At the DFT-HSE06 level, HfCs2Cl8 (space group C2/m, monoclinic) shows a calculated smallest direct band-gap energy Eg,dir of 4.16 eV, a calculated energy gap including spin-orbit interaction of 4.14 eV and a calculated smallest direct gap including spin–orbit coupling (SOC) of 4.16 eV.
At the DFT-HSE06 level, CoTlSbF6 (space group P3, trigonal) shows a calculated smallest direct band-gap energy Eg,dir of 4.84 eV and a calculated energy gap including spin-orbit interaction of 4.79 eV.
At the DFT-HSE06 level, Sn2Sb2Se5 (space group P-3m1, trigonal) shows a calculated smallest direct band-gap energy Eg,dir of 0.38 eV, a calculated energy gap including spin-orbit interaction of 0.31 eV and a calculated smallest direct gap including spin–orbit coupling (SOC) of 0.31 eV.
At the DFT-HSE06 level, TiRbI3 (space group P1, triclinic) shows a calculated smallest direct band-gap energy Eg,dir of 2.48 eV and a calculated energy gap including spin-orbit interaction of 2.44 eV.
According to DFT-HSE06, PuCsSe2 (space group R-3m, rhombohedral) has a calculated smallest direct band-gap energy Eg,dir of 2.27 eV.
According to DFT-HSE06, ZrCe4O10 (space group R-3m, rhombohedral) has a calculated smallest direct band-gap energy Eg,dir of 3.38 eV and a calculated energy gap including spin-orbit interaction of 3.25 eV.
According to DFT-HSE06, Li2LaPrO2Se2 (space group P4mm) (remark: 4f levels left out) has a calculated smallest direct band-gap energy Eg,dir of 3.61 eV.
At the DFT-HSE06 level, GdTlK2I6 (space group C2, monoclinic) shows a calculated smallest direct band-gap energy Eg,dir of 3.99 eV and a calculated energy gap including spin-orbit interaction of 3.56 eV.
At the DFT-HSE06 level, AuRuS2O8 (space group P-1, triclinic) shows a calculated smallest direct band-gap energy Eg,dir of 2.39 eV.
At the DFT-HSE06 level, Ba2HoRuO6 (space group Fm-3m) (remark: 4f levels left out) shows a calculated smallest direct band-gap energy Eg,dir of 2.36 eV.
According to DFT-r2SCAN, K2AgAcF8 (space group P-1) has a calculated smallest direct band-gap energy Eg,dir of 1.57 eV and a calculated energy gap including spin-orbit interaction of 1.48 eV.
At the DFT-r2SCAN level, AgNbAs2O8 (space group P-3m1, trigonal) shows a calculated smallest direct band-gap energy Eg,dir of 2.85 eV.
According to DFT-HSE06, RuFeBr6 (space group Cm, monoclinic) has a calculated smallest direct band-gap energy Eg,dir of 1.61 eV.
At the DFT-HSE06 level, KBaHgAs (space group F-43m) shows a calculated smallest direct band-gap energy Eg,dir of 1.55 eV, a calculated energy gap including spin-orbit interaction of 1.03 eV and a calculated smallest direct gap including spin–orbit coupling (SOC) of 1.22 eV.
In the lab, WO3 (P21/c) shows a smallest direct gap of 3.5 eV (direct optical gap, photoelectrochemical) and a band gap of 2.6 eV (n-type). At the DFT-HSE06 level, tungstic oxide (space group Pnma, orthorhombic) shows a calculated smallest direct band-gap energy Eg,dir of 2.10 eV, a calculated energy gap including spin-orbit interaction of 1.95 eV and a calculated smallest direct gap including spin–orbit coupling (SOC) of 1.96 eV.
According to r²SCAN+U+rVV10, MoTlCl6 (space group R-3m, rhombohedral) has a calculated smallest direct band-gap energy Eg,dir of 0.80 eV and a calculated energy gap including spin-orbit interaction of 0.63 eV.
At the GW (G0W0 from r²SCAN) level, Ba(N3)Cl (space group P21/m) shows a calculated smallest direct band-gap energy Eg,dir of 7.23 eV, a quasiparticle renormalization factor Z at the VBM of 0.79, a QP renormalization factor Z_CBM of 0.83, a calculated energy gap including spin-orbit interaction of 7.06 eV and a calculated smallest direct gap including spin–orbit coupling (SOC) of 7.23 eV.
At the DFT-HSE06 level, uranium nitride bromide (space group R-3m, rhombohedral) shows a calculated smallest direct band-gap energy Eg,dir of 1.16 eV.
At the DFT-HSE06 level, AcAg2NaF8 (space group I422, tetragonal) shows a calculated smallest direct band-gap energy Eg,dir of 3.20 eV and a calculated energy gap including spin-orbit interaction of 3.06 eV.
According to DFT-HSE06, Cr2MnF8 (space group I-42m, tetragonal) has a calculated smallest direct band-gap energy Eg,dir of 4.54 eV.
In the lab, C (diamond, Fd-3m) shows a smallest direct gap of 7.02 eV (single crystal, 295 K, type IIb, optical) and a band gap of 5.33 eV (indirect). At the DFT-HSE06 level, rhombohedral C60 polymer (C) (space group R-3m) shows a calculated smallest direct band-gap energy Eg,dir of 1.44 eV and a calculated energy gap including spin-orbit interaction of 1.32 eV.
According to DFT-HSE06, AgTiF6 (space group C2/m) has a calculated smallest direct band-gap energy Eg,dir of 3.14 eV.
In experiments on AgCrSe2 (R3m), the smallest direct gap is 0.84 eV (film, 100 nm, optical absorption edge). At the DFT-HSE06 level, AgCrSe2 (space group R-3m) shows a calculated smallest direct band-gap energy Eg,dir of 1.54 eV.
At the DFT-HSE06 level, NiLaI (space group P-3m1, trigonal) shows a calculated smallest direct band-gap energy Eg,dir of 0.42 eV, a calculated energy gap including spin-orbit interaction of 0.33 eV and a calculated smallest direct gap including spin–orbit coupling (SOC) of 0.43 eV.
According to r²SCAN+U+rVV10, MnK5Cl8 (space group Cmmm, orthorhombic) has a calculated smallest direct band-gap energy Eg,dir of 0.91 eV.
At the DFT-HSE06 level, KSb2 (space group C2/m) shows a calculated smallest direct band-gap energy Eg,dir of 1.05 eV, a calculated energy gap including spin-orbit interaction of 0.65 eV and a calculated smallest direct gap including spin–orbit coupling (SOC) of 1.00 eV.
At the DFT-HSE06 level, HgCs4As2 (space group R-3m, rhombohedral) shows a calculated smallest direct band-gap energy Eg,dir of 1.62 eV, a calculated energy gap including spin-orbit interaction of 1.30 eV and a calculated smallest direct gap including spin–orbit coupling (SOC) of 1.53 eV.
At the DFT-r2SCAN level, NbAg3I2F6 (space group C2/m, monoclinic) shows a calculated smallest direct band-gap energy Eg,dir of 2.54 eV and a calculated energy gap including spin-orbit interaction of 2.45 eV.
According to DFT-HSE06, Li3Rb3As2 (space group R-3m, rhombohedral) has a calculated smallest direct band-gap energy Eg,dir of 1.83 eV and a calculated energy gap including spin-orbit interaction of 1.51 eV.
According to DFT-HSE06, FeC4O4·2H2O (space group R-3, rhombohedral) has a calculated smallest direct band-gap energy Eg,dir of 2.97 eV.
At the DFT-HSE06 level, CaBa4Se5 (space group R-3m, rhombohedral) shows a calculated smallest direct band-gap energy Eg,dir of 3.11 eV, a calculated energy gap including spin-orbit interaction of 2.59 eV and a calculated smallest direct gap including spin–orbit coupling (SOC) of 2.94 eV.
According to DFT-HSE06, RhPoCl (space group C2/m) has a calculated smallest direct band-gap energy Eg,dir of 1.65 eV, a calculated energy gap including spin-orbit interaction of 1.32 eV and a calculated smallest direct gap including spin–orbit coupling (SOC) of 1.51 eV.